Calculated properties

Task: estimate the r2SCAN+rVV10 result for trigonal MoSeTe in P3m1.
Answer: Hill shear modulus 25.86 GPa, modulus of elasticity (Hill average) 64.54 GPa, elastic constant C11 145.4 GPa, elastic constant C12 5.21 GPa, elastic constant C13 24.50 GPa and elastic constant C33 40.18 GPa

Q: What does PET-OMAD-S (machine-learned potential) give for trigonal Al4As3Ga2N3 in P3m1 (under uniaxial strain of +1.6% in the [1-100] direction)?
A: The cell volume per atom is 16.2 Å^3/atom.

Task: estimate the HSE06 result for TiZr2C2 in Immm (on the lattice of HfZr2C2).
Answer: bulk modulus B0 129 GPa

Q: What does WC give for orthorhombic As3Ga5In3Sb5 in Pmm2 (remark: doubtful: it includes the strain energy of another functional's geometry)?
A: The ΔEf is -0.14 eV atom⁻¹.

Task: estimate the r2SCAN result for orthorhombic Cd2Hg2S3Te in Pmmm.
Answer: DOS within ~0.2 eV of EF 0.196 states/eV per atom

Q: What does HSE06 give for trigonal C4SiTaTi2 in P3m1 ((10-10) biaxial strain, ε = -1.5%)?
A: The computed Eg is 0.00 eV.

Task: estimate the G0W0+BSE result for monoclinic GeHfN2O in Cc ((001) biaxial strain, ε = -1%).
Answer: index of refraction n at a wavelength of 589 nm accounting for electron-hole attraction 2.165

Task: estimate the PBEsol result for Co5Cu7 in Cmmm.
Answer: magnetic moment 0.64 Bohr magnetons per atom

Q: What does optPBE-vdW give for tetragonal HfSe6Sr2Ti in P4mm?
A: The cell volume per atom is 27.5 Å^3/atom.

Task: estimate the r2SCAN result for orthorhombic Gd3In3Si in Imm2.
Answer: DOS spin polarization near EF 7.89 % and maximum local spin moment 7.012 μ_B

Q: What does MS2 give for C2H6Cd in P21/c?
A: The effective mass of electrons is 0.77 m_e.

Task: estimate the PBEsol result for FeNiAu2 in P4mm.
Answer: DOS within ~0.2 eV of EF 0.811 states/eV per atom, ⟨vF⟩ 3.153 10⁵ m/s, DOS spin polarization near EF -64.40 %, maximum local spin moment 2.806 μ_B, magnetocrystalline anisotropy energy (positive for an easy axis) -0.128 meV atom⁻¹ and MAE density (easy axis if positive) -1.459 MJ/m³

Q: What does HSE06 give for trigonal CdCrF6Tl in P312?
A: The maximum local spin moment is 2.867 μ_B.

As measured, O4VY (I41/amd) has an optical gap of 4.0 eV (approximate absorption edge).
Task: estimate the PBEsol result for tetragonal O4VY in I4_1/amd.
Answer: computed Eg 2.88 eV

Measurements on unstrained C2H7N3O2 (P-1) find a volume of 7.98 Å³/atom (293 K, diffraction).
Q: What does rVV10 give for triclinic C2H7N3O2 in P-1 ((010) biaxial strain, ε = -2.4%)?
A: The cell volume per atom is 7.6 Å^3/atom.

Task: estimate the r2SCAN result for chalcopyrite CuAlSe2 in I-42d (+3% biaxial strain in the (100) plane, other dimensions held).
Answer: hole eff. mass (directional harmonic avg.) 0.486 m_e, strain-induced change in total energy 17.59 meV atom⁻¹ and ⟨σ∥⟩ (tension positive) 4.152 GPa